Calculated properties

[DFT (r2SCAN)] magnesium nickel silicide Mg2Ni2Si3 (C2/m, monoclinic), ε = +2% along [100], all other strain components zero: density of states within about 0.2 eV of the Fermi level = 0.284 states/eV per atom, energy relative to the unstrained cell = 3.258 meV/atom, uniaxial stress, positive in tension = 3.746 GPa
[hybrid DFT (HSE06)] Cr4PtPdNi2 intermetallic (Cmmm, orthorhombic), under 10 GPa: density of states within about 0.2 eV of the Fermi level = 0.576 states/eV per atom
[hybrid DFT (HSE06)] tantalum niobium carbide TaNbC2 (P-6m2, hexagonal), under 5 GPa: density of states within about 0.2 eV of the Fermi level = 0.276 states/eV per atom, mean Fermi velocity = 6.931 10⁵ m/s
[DFT-PBEsol] neodymium iron nickel oxide Nd2FeNiO6 (P4/mmm, tetragonal): density of states within about 0.2 eV of the Fermi level = 1.851 states/eV per atom, spin polarisation near the Fermi level = 65.52 %, largest spin moment on one atom = 2.938 μB
[DFT (r2SCAN)] manganese ruthenium germanide MnRuGe (P63/mmc, hexagonal), at the lattice parameters of MnCoGe: density of states within about 0.2 eV of the Fermi level = 0.429 states/eV per atom, spin polarisation near the Fermi level = 22.40 %, largest spin moment on one atom = 3.573 μB
[DFT (r2SCAN)] barium nickel germanide BaNiGe2 (Cmcm, orthorhombic), at the lattice parameters of BaNiSn2: density of states within about 0.2 eV of the Fermi level = 0.687 states/eV per atom
[HSE06+D3(BJ)] W2SeTe3 (Pm), +0.75% biaxial strain in the (001) plane: density of states within about 0.2 eV of the Fermi level = 0.107 states/eV per atom
[hybrid DFT (HSE06)] Ti2Ni4ZnAl intermetallic (P-3m1, trigonal): density of states within about 0.2 eV of the Fermi level = 0.631 states/eV per atom
[MS0] Mo2IrAg2Pt3 intermetallic (Pmm2, orthorhombic), -2% [001] uniaxial strain: density of states within about 0.2 eV of the Fermi level = 0.887 states/eV per atom
[DFT (r2SCAN)] Ta3Ni intermetallic (Pm-3n, cubic): density of states within about 0.2 eV of the Fermi level = 0.912 states/eV per atom, shear modulus (Hill average) = 102.9 GPa, Young's modulus (Hill average) = 266.1 GPa, elastic constant C11 = 426.1 GPa, elastic constant C12 = 108.5 GPa, elastic constant C44 = 76.39 GPa
[DFT (r2SCAN)] CdHg2ZnTe4 (R3m), on the lattice of PbHg2ZnTe4: density of states within about 0.2 eV of the Fermi level = 0.511 states/eV per atom
[DFT-PBEsol] AlB2-type MgB2: density of states within about 0.2 eV of the Fermi level = 0.232 states/eV per atom, mean Fermi velocity = 8.500 10⁵ m/s, shear modulus (Hill average) = 125.3 GPa, Young's modulus (Hill average) = 294.5 GPa, elastic constant C11 = 436.5 GPa, elastic constant C12 = 63.30 GPa; vs experiment: shear modulus = 115.3 GPa (ceramic, resonant ultrasound spectroscopy), Young's modulus = 273.5 GPa (ceramic, resonant ultrasound spectroscopy)
[AM05+U] yttrium nickel oxide YNiO2 (P4/mmm, tetragonal), at the lattice parameters of LaNiO2: density of states within about 0.2 eV of the Fermi level = 0.336 states/eV per atom, mean Fermi velocity = 4.712 10⁵ m/s
[DFT (r2SCAN)] FeIrPtGa intermetallic (F-43m, cubic): density of states within about 0.2 eV of the Fermi level = 0.752 states/eV per atom, mean Fermi velocity = 2.887 10⁵ m/s, spin polarisation near the Fermi level = -49.05 %, largest spin moment on one atom = 3.333 μB
[AM05] Ti4Mn3Rh intermetallic (P4/mmm, tetragonal): density of states within about 0.2 eV of the Fermi level = 0.871 states/eV per atom
[DFT-PBEsol] Ba2MgAgAl4 intermetallic (C2/m, monoclinic): density of states within about 0.2 eV of the Fermi level = 0.705 states/eV per atom
[LAK] WRh3 (Pm-3m): density of states within about 0.2 eV of the Fermi level = 0.699 states/eV per atom, mean Fermi velocity = 3.969 10⁵ m/s
[DFT (r2SCAN)] TiMo3 (R-3m), -3% biaxial strain in the (11-20) plane: density of states within about 0.2 eV of the Fermi level = 0.790 states/eV per atom, mean Fermi velocity = 5.307 10⁵ m/s, energy relative to the unstrained cell = 32.24 meV/atom, mean in-plane stress, positive in tension = -10.66 GPa
[rMS-RPBEl] TaMo3Pt2Co2 intermetallic (Fmm2, orthorhombic): density of states within about 0.2 eV of the Fermi level = 0.557 states/eV per atom
[DFT (LDA)] Pt3Al intermetallic (Pm-3m, cubic), -0.8% (110) biaxial strain: density of states within about 0.2 eV of the Fermi level = 0.662 states/eV per atom, mean Fermi velocity = 3.865 10⁵ m/s, energy relative to the unstrained cell = 2.626 meV/atom, mean in-plane stress, positive in tension = -3.729 GPa
[DFT (r2SCAN)] Ca3Ag2Ga intermetallic (P4/mmm, tetragonal), -1% (100) biaxial strain: density of states within about 0.2 eV of the Fermi level = 0.571 states/eV per atom, energy relative to the unstrained cell = 1.449 meV/atom, mean in-plane stress, positive in tension = -0.866 GPa
[WC] lead telluride Pb2Te5 (C2/m, monoclinic) (remark: doubtful: it relaxed to a cell whose proportions differ from the given one's by over 8%): density of states within about 0.2 eV of the Fermi level = 0.398 states/eV per atom
[DFT (LDA)] In2Ga2N3As (P3m1): density of states within about 0.2 eV of the Fermi level = 0.090 states/eV per atom
[HSEsol] CSi4 (I41/amd, tetragonal): density of states within about 0.2 eV of the Fermi level = 0.047 states/eV per atom
[WC] Ru2CoAl4 intermetallic (P4/mmm, tetragonal): density of states within about 0.2 eV of the Fermi level = 0.284 states/eV per atom
[DFT-PBEsol] Ge3Si3C4 (Imm2, orthorhombic), +1.5% [010]/[100] shear strain: density of states within about 0.2 eV of the Fermi level = 0.137 states/eV per atom, energy relative to the unstrained cell = 0.605 meV/atom, shear stress = 1.018 GPa
[DFT (r2SCAN)] chromium germanide Cr7Ge (Pm-3, cubic): density of states within about 0.2 eV of the Fermi level = 0.762 states/eV per atom, shear modulus (Hill average) = 116.9 GPa, Young's modulus (Hill average) = 304.6 GPa, elastic constant C11 = 496.6 GPa, elastic constant C12 = 138.8 GPa, elastic constant C44 = 87.29 GPa
[rMS-RPBEl] AuPd2NiSn2 intermetallic (P3m1, trigonal): density of states within about 0.2 eV of the Fermi level = 0.372 states/eV per atom
[DFT-PBEsol] Mo3Ag (Pm-3n), on the lattice of Mo3Ir: density of states within about 0.2 eV of the Fermi level = 0.750 states/eV per atom
[DFT-PBEsol] Fe5Sn (Cmmm): density of states within about 0.2 eV of the Fermi level = 0.824 states/eV per atom, spin polarisation near the Fermi level = -17.74 %, largest spin moment on one atom = 2.435 μB
[DFT-PBEsol] Ni5Al2In intermetallic (Cmmm, orthorhombic): density of states within about 0.2 eV of the Fermi level = 0.496 states/eV per atom
[LDA (VWN)] lutetium copper silicide LuCu2Si (Cmcm, orthorhombic), +2% (100) biaxial strain: density of states within about 0.2 eV of the Fermi level = 0.399 states/eV per atom